{"compound": "Cs2 In1 Na1 Sb2", "space_group": "Ibam", "method": "r2SCAN+rVV10", "volumetric mass density [g/cm³]": 4.65, "E_compound − E_competing phases [meV atom⁻¹]": -74, "atomisation energy per atom [eV atom⁻¹]": 2.47}
{"compound": "In3 Li1 O6 Ta2", "space_group": "P6_3/mcm", "method": "r2SCAN+rVV10", "magnetization M [Bohr magnetons per atom]": 0.0}
{"compound": "Ge2 Pb1 Sn1 Te4", "space_group": "Cm", "method": "HSE06", "calculated minimum direct energy gap [eV]": 0.84}
{"compound": "Nd4 O5 Se1", "space_group": "P-3m1", "method": "r2SCAN+rVV10", "formation energy per atom [eV atom⁻¹]": -3.5}
{"compound": "Al3 Ge2 Os2 W1", "space_group": "P4/mmm", "method": "Meep, on r2SCAN", "dense-line contrast of the mask [%]": 94.9, "mask-induced best-focus difference between two pitches [nm]": 5.0}
{"compound": "Al5SiO2N5", "space_group": "P63mc", "method": "r2SCAN", "calculated band-gap energy [eV]": 2.7}
{"compound": "Ag1 Nb3", "space_group": "P4/mmm", "system": "(110) face", "method": "r2SCAN+rVV10", "work function Φ [eV]": 4.5}
{"compound": "Ta10Sb5As2Te", "space_group": "Pm", "method": "r2SCAN+rVV10", "formation energy per atom [eV atom⁻¹]": -0.3}
{"compound": "Ca3 N1 Na5 Sb1", "space_group": "P4mm", "system": "wavelength: 800, thickness: 10", "method": "r2SCAN, for the best-conducting or the mean polarisation", "remark": "above a zero of ε1 at 2.12 eV that is too damped to count", "E_pl of the lowest plasmon mode (best-conducting or average polarization) [eV]": 7.15}
{"compound": "Bi2 Hf1 Nb1", "space_group": "P4mm", "method": "r2SCAN", "electrical resistivity at 300 K [micro-ohm cm]": 16}
{"compound": "NbVO4", "space_group": "I41md", "method": "r2SCAN+U with independent particles and r2SCAN+U's gap", "polarization-dependent absorption edge shift [eV]": 0.18, "independent-particle electronic dielectric constant": 7.04, "linear absorption coefficient at a wavelength of 589 nm [per μm]": 5.70, "maximum theoretical power conversion efficiency (PCE) of a solar absorber layer 50 nm thick [%]": 14.4}
{"compound": "S1 Si1 Te1", "space_group": "P3_221", "method": "r2SCAN", "formation energy per atom [eV atom⁻¹]": -0.4}
{"compound": "B4 Fe1 Gd2 Os1", "space_group": "P2_1/m", "method": "r2SCAN", "volumetric mass density [g/cm³]": 10.12, "E_compound − E_competing phases [meV atom⁻¹]": 29, "atomisation energy per atom [eV atom⁻¹]": 6.18, "DOS at E_F [per eV per atom]": 0.19}
{"compound": "Al1 Co3 O6", "space_group": "R3", "method": "r2SCAN", "volumetric mass density [g/cm³]": 5.88, "E_compound − E_competing phases [meV atom⁻¹]": 20, "atomisation energy per atom [eV atom⁻¹]": 5.26}
{"compound": "As1 Nb1 O13 Pb4 Sn2", "space_group": "C2", "method": "r2SCANh", "calculated minimum direct energy gap [eV]": 2.59, "volumetric mass density [g/cm³]": 8.39, "E_compound − E_competing phases [meV atom⁻¹]": 36}
{"compound": "Al3 Fe2 Si1", "space_group": "Fd-3m", "method": "r2SCAN", "V/N [Å3/atom]": 13}
{"compound": "orthorhombic Cu3AsS4", "method": "r2SCAN", "V/N [Å3/atom]": 18, "experiment": "volume = 18.46 Å³/atom (diffraction)"}
{"compound": "O6 Sr3 Te1", "space_group": "P2_1/c", "system": "temperature: 300", "method": "Boltzmann equation in the hybrid HSE06", "average lattice thermal conductivity at 300 K from the Boltzmann transport equation (HSE06) [W/(m K)]": 2.02, "lowest principal lattice thermal conductivity (LTC) at 300 K from an HSE06 phonon BTE calculation [W/(m K)]": 1.94, "HSE06 Boltzmann-transport lattice thermal conductivity anisotropy (highest/lowest direction) at 300 K": 1.12, "HSE06-BTE average phonon linewidth normalized by frequency at 300 K [%]": 3.23, "off-diagonal share of the lattice thermal conductivity at 300 K in an HSE06 BTE calculation [%]": 19.27}
{"compound": "F6 Li3 U1", "space_group": "Cmcm", "method": "HSE06", "calculated minimum direct energy gap [eV]": 3.26, "volumetric mass density [g/cm³]": 5.79}
{"compound": "Cs2WOF6", "space_group": "Cc", "system": "temperature: 300", "method": "Boltzmann equation in the hybrid HSE06", "HSE06-BTE average phonon linewidth normalized by frequency at 300 K [%]": 25.93}
{"compound": "ZnBeTe2", "space_group": "I-42d", "system": "temperature: 300", "method": "Boltzmann equation in r2SCAN", "κ_l,avg at T = 300 K (r²SCAN) [W/(m K)]": 15.9, "lattice thermal conductivity along the least conductive direction at 300 K (BTE, r2SCAN) [W/(m K)]": 15.13, "ratio of κ_L in the most conductive direction to that in the least conductive at 300 K (Boltzmann transport, r²SCAN)": 1.08, "⟨Γ/ω⟩ (phonon BTE, r2SCAN, 300 K) [%]": 0.52, "fractional contribution of intermode tunnelling to κ_ph at T = 300 K from the phonon Boltzmann equation in r2SCAN [%]": 0.92}
{"compound": "Nb3 O8 Rb1", "space_group": "P2_1/m", "method": "HSE06", "calculated band-gap energy [eV]": 4.9}
{"compound": "rock-salt AgBr", "space_group": "Fm-3m", "method": "HSE06", "magnetization M [Bohr magnetons per atom]": 0.0}
{"compound": "Ce1 Ge1 Hf1 O6", "space_group": "P312", "method": "r2SCAN", "volumetric mass density [g/cm³]": 7.15, "E_compound − E_competing phases [meV atom⁻¹]": 143, "atomisation energy per atom [eV atom⁻¹]": 6.46}